Calculations on InAlS3 (indium aluminum sulfide) [P6_3/mmc] with PBE yield a formation energy from the elements of -0.73 eV per atom.
Calculations on ordered InAs0.25P0.75 [Cm] (Cm chemical order, 46% hetero-pairs) with PET-OMAD-S (machine-learned potential) yield an energy measured from that of the Cm ordering with an unlike-pair fraction of 42% of -0.831 meV per atom.
Calculations on intermetallic BaSn [Cmcm] with PBEsol yield a ρ of 5.538 g/cm^3, a nearest-neighbor distance averaged over all atoms of 3.277 angstrom, a unit-cell parameter a of 5.280 angstrom, a lattice parameter b of 12.54 angstrom, a unit cell dimension c of 4.637 angstrom and an average distance from the Sn site to its 2 nearest neighbors of 2.952 angstrom. When it is measured, a = 5.31, b = 12.485, c = 4.65 Å (diffraction, on the paper's own axes).
Calculations on CaCd2P2 (calcium cadmium phosphide) [P-3m1] with B3LYP yield a theoretical band gap of 2.19 eV. Experiment gives it a band gap of 1.58 eV (powder, photoluminescence).
Calculations on InGa2As3 (indium gallium arsenide) [Imm2] (+4.5% [001] uniaxial strain) with SevenNet-0 (machine-learned potential) (remark: without LO-TO splitting) yield a top zone-centre optical mode of 211 cm-1.
With PBEsol, we obtain for ordered In0.4Al0.6P [Imm2] (biaxial ε_∥ = +2%, (100) plane) (remark: without LO-TO splitting) a top zone-centre optical mode of 421 cm-1.
Calculations on intermetallic Ru2NiAl3 [Pmmm] (+1.5% [100] uniaxial strain) with LDA yield a DOS within ~0.4 eV of E_F of 0.372 states/eV per atom.
With WC, we obtain for CoCu3 [R-3m] (-1.5% biaxial strain in the (11-20) plane) a theoretical band gap of 0.00 eV.
Calculations on GaP [I4mm] (at 1.5 GPa) with optB88-vdW (remark: without LO-TO splitting) yield a top zone-centre optical mode of 307 cm-1. Measurements on GaP (zinc blende, F-43m) at ambient pressure find a highest zone-centre phonon of 367 cm⁻¹ (Raman spectroscopy).
Calculations on ordered HfTa0.5Nb0.5N2 [Pmm2] with rVV10 yield a volume per atom of 11.5 Å^3/atom.
Calculations on HfMoNbN3 (hafnium molybdenum niobium nitride) [Imm2] (at 16 GPa) with MACE-MPA-0 (machine-learned potential) yield a volume per atom of 10.6 Å^3/atom.
Calculations on ordered Si3.5Ge1.5C2 [Cm] (+3% [001] uniaxial strain) with PBE yield a longest center-to-vertex distance in the Si coordination polyhedron of 2.039 angstrom and an average Poisson strain of -0.890 %.